First-principles data

- TiCu2Al [Fm-3m], -1.6% biaxial strain in the (001) plane: MS0 average volume per atom 13.1 Å3/atom; vs measured: unstrained TiCu2Al (Fm-3m): volume = 13.66 Å³/atom (diffraction)
- alpha-Si$_{3}$N$_{4}$, (11$\bar{2}$0) plane strained biaxially by +4.5%: r²SCAN average volume per atom 11.1 Å3/atom; vs measured: unstrained Si3N4 (P31c): volume = 10.49 Å³/atom (diffraction)
- Sr$_{2}$FeO$_{2}$F$_{2}$ [I4/mmm]: r²SCAN average volume per atom 14.7 Å3/atom
- MnNi$_{3}$Ga$_{2}$ [P$\bar{3}$m1], (0001) plane strained biaxially by -1.5%: r2SCAN+rVV10 average volume per atom 11.6 Å3/atom